Crystal & Symmetry & System & Theory & Remark & Theoretical E$_g$ (direct) [eV] & lab value \\
\hline
ordered Cs$_{0.5}$Na$_{0.5}$Br & P4/nmm & +1.5% (001) biaxial strain & rev-vdW-DF2 & - & 3.869 & - \\
C22H24S4 & P-1 & - & GW (G0W0@PBE) & - & 3.464 & - \\
C$_{17}$H$_{22}$B$_{10}$ & P$\bar{1}$ & under an applied pressure of 1.5 GPa & HSE06+D3(BJ) & - & 2.730 & - \\
stishovite (SiO2) & P42/mnm & - & vdW-DF2 & - & 4.594 & optical gap 8.75 eV (single crystal, 290 K, optical absorption threshold) \\
Cu$_2$PbSeSnTe$_3$ & Ama2 & - & r2SCAN meta-GGA & - & 0.692 & - \\
3R-CuO$_2$Y & - & - & HSE06 hybrid DFT & - & 4.068 & - \\
As$_5$P & - & two-dimensional structure, +1.5% in-plane biaxial strain & HSE06 hybrid DFT & doubtful: the k-points may have missed a band edge, or a crossing of bands & 1.004 & - \\
C16H2Br2F10N4 & P-1 & at 6 GPa & evGW0@r²SCAN & - & 3.918 & - \\